Computed values

Formula	Symmetry	Case	Theory	Remark	Valence band maximum below the vacuum level [eV]	experiment
rhombohedral molybdenum disulphide	-	free-standing 2D crystal, 2 layers thick	DFT (LDA)	doubtful	5.54	MoS2 (2H monolayer, P63/mmc): ionisation energy = 6.02 eV (monolayer, UPS)
SnGeSeTe	P21/m	free-standing 2D crystal, 4 layers thick	HSE06@PBE	-	4.83	-
BiSbSeTe2	-	Sn substituting for Sb in a sheet, 1 in 4	LAK	doubtful	4.76	-
β-silicon nitride(0001)	P63/m	4.4 Å thick film	DFT (LDA)	-	6.11	-
SiO2	-	(001) film, about 9 Å thick	PBE0@PBE	-	9.87	-
Sn2Ge2Se3Te	Pm	free-standing 2D crystal, layer number N = 1	optB88-vdW	doubtful	4.31	-
Sn2PbS3(10-10)	P-3m1	10.8 Å thick film	DFT-PBE	-	4.66	-
MgPbO2	P4mm	free-standing 2D crystal, layer number N = 1	r2SCAN+rVV10	doubtful	4.35	-